First-principles data

| Crystal | Space group | Theory | Magnetic moment per atom [Bohr magnetons per atom] | measured |
|---|---|---|---|---|
| Ti₄Mn₂N | Fd3̄m | DFT (r2SCAN) | 0.38 | - |
| Ba₂MgReO₆ | Fm3̄m | DFT (r2SCAN) | 0.10 | saturation moment per atom 0.0307 μB (2 K, magnetometry at 7 T along the easy [110] axis) |
| MnNi₂Al₃ | P4/mmm | DFT (r2SCAN) | 0.49 | - |
| Gd₂SBr₂ | R3̄m | r2SCAN+rVV10 | 0.00 | - |